orthorhombic PdGd (Cmcm) was studied in PBE+D3, where its spin magnetic moment μS on the gadolinium atom equals 6.97 μ_B.

As measured, Pb2CsBr5 (I4/mcm) has a bulk modulus of 11.5 GPa (tetragonal layered, high-pressure diffraction). Within vdW-DF2, Reuss's bound, as under hydrostatic pressure, tetragonal Pb₂CsBr₅ (I4/mcm) is found to have a bulk modulus B0 of 14 GPa.

In the lab, NbSbO4 (Pna21) shows a = 5.557, b = 4.932, c = 11.795 Å (diffraction, on the paper's own axes). orthorhombic NbSbO₄ (Pna2₁) was studied in HSE, where its length of lattice vector a equals 5.577 Å, its b lattice parameter equals 4.976 Å and its c equals 11.871 Å.

Within rev-vdW-DF2, V₂GeC MAX phase (remark: without LO-TO splitting) is found to have a top zone-centre optical mode of 680 cm⁻¹.

Li2MoO4 (R-3) was studied in GGA-PBEsol (remark: of the electrons alone, at long wavelengths), where its n equals 1.70 and its optical anisotropy Δn equals 0.00317.

Within B3LYP, KIO4 (I41/a) is found to have a calculated band gap of 4.60 eV.

Experimentally, Tl2O3 (Ia-3) has a formation enthalpy of -93.3 kcal/mol (298 K). Within GGA-PBE, cubic Tl₂O₃ is found to have a formation energy per atom of -0.64 eV per atom.

As measured, MnI2 (P-3m1) has a = 4.146 Å (hexagonal). Within r²SCAN, CdI2-type MnI₂ is found to have a length of lattice vector a of 4.154 Å and a c of 7.133 Å.

When Sb2S3 (Pnma) is measured, the electronic permittivity is 7.2 (orthorhombic, in the basal plane). orthorhombic Sb₂S₃ was studied in revPBE (remark: it relaxed far from the starting structure), where its ε∞ equals 7.00.

elpasolite AgCs₂SbCl₆ (lattice parameters and atomic positions from r2SCAN+rVV10) was studied in HLE17, where its calculated smallest direct band-gap energy Eg,dir equals 3.08 eV.

monoclinic CrS was studied in r²SCAN0, where its calculated smallest direct band-gap energy Eg,dir equals 3.28 eV.

As measured, Al3U (Pm-3m) has a formation enthalpy of -105 kJ/mol (give or take 0.024, at 293 K, by solution calorimetry). AuCu3-type Al₃U was studied in LAK, where its formation energy per atom equals -0.36 eV per atom.